## Ta<sub>2</sub>W<sub>2</sub>S<sub>7</sub>Se (Cm, No. 8), 2D form, 1 layer
r²SCAN results
computed minimum direct energy gap: 0.318 eV

## Lu<sub>2</sub>Zr<sub>2</sub>O<sub>7</sub> (C2/m, No. 12), (010) slab, 9.2 Å film
r²SCAN results
specific surface energy: 1.36 J m⁻²

## Al<sub>3</sub>NP<sub>2</sub> (P3m1, No. 156), neutral P vacancy defect (site 1 of 4), 48-atom cell
DFT-LDA results
remark: doubtful
net μ<sub>spin</sub> per cell: 0.076 Bohr magnetons
highest spin moment of any atom: 0.005 Bohr magnetons

## NaInTiF<sub>6</sub> (P312, No. 149)
r²SCAN+rVV10 results
remark: doubtful
computed width of the largest electronic gap close to E<sub>F</sub>: 2.704 eV

## Na<sub>4</sub>MgGe<sub>2</sub>Se<sub>6</sub> (C2, No. 5), Ca dopant on a Na site (site 4 of 4), 1 in 8
HSE results
computed width of the largest electronic gap close to E<sub>F</sub>: 2.366 eV
computed energy gap between occupied and unoccupied states: 0.000 eV
measured: undoped Na4MgGe2Se6 (C2): band gap 2.53 eV (UV-vis-NIR diffuse reflectance)

## TiTaC<sub>2</sub> (P4mm, No. 99), Pb dopant on a Ta site (site 1 of 3), 1 in 12
r²SCAN+rVV10+SOC results
remark: doubtful: it includes the strain energy of another functional's geometry
energy of substitution: 8.90 eV

## Mg<sub>2</sub>Pd<sub>4</sub>AuBi (R-3m, No. 166)
HSE results
remark: doubtful: it includes the strain energy of another functional's geometry
formation energy per atom: -0.64 eV/atom

## Ta<sub>3</sub>W<sub>13</sub> (Amm2, No. 38), Hf dopant on a Ta site (next to 2 Ta and 6 W), 1 in 6
MACE-MPA-0 (machine-learned potential) results
energy of substitution: 0.48 eV

## Sb<sub>2</sub>SeTe<sub>2</sub> (P-1, No. 2)
PBEsol+D3(BJ) results
remark: doubtful: it includes the strain energy of another functional's geometry
formation energy per atom: -0.12 eV/atom

## Cd<sub>3</sub>Zn<sub>5</sub>Te<sub>8</sub> (Cm, No. 8), Sb dopant on a Te site (site 6 of 8), 1 in 24
SOGGA results
remark: doubtful: it includes the strain energy of another functional's geometry
energy of substitution: 1.44 eV

## Fr<sub>2</sub>SnI<sub>4</sub>, (100)-oriented film, about 9 Å thick (on the ordered crystal's own axes)
HSE results
computed minimum direct energy gap: 1.692 eV

## Rb2CuTaSe4 (P-1), Cd substituting for Cu, 1 in 4
r²SCAN results
cell length a: 5.825 Å
lattice constant b: 7.676 Å
unit cell dimension c: 12.78 Å
avg. dopant–NN distance (4 neighbors): 2.662 Å
relative variation of the volume per atom: 2.105 %

## CsLi2YBr6 (P1), Zn substituting for Li (site 2 of 2), 1 in 6
DFT-LDA results
net μ<sub>spin</sub> per cell: 1 Bohr magnetons
highest spin moment of any atom: 0.468 Bohr magnetons

## galena (PbS)
rev-vdW-DF2 results
V/N: 27.2 Å³/atom
measured: volume 26.15 Å³/atom (diffraction)

## NbB<sub>2</sub> (P-3m1, No. 164)
PBEsol+DMFT results
largest persistent d-electron local moment in the paramagnet: 0.071 Bohr magnetons
maximum short-time (τ = 0) d-shell moment: 1.678 Bohr magnetons

## Li2MgSi (F-43m), neutral Mg-on-Li antisite (next to 4 Li and 4 Si), 64-atom cell, from the pure elements
LAK results
remark: doubtful: it includes the strain energy of another functional's geometry
E<sub>f</sub>: 0.78 eV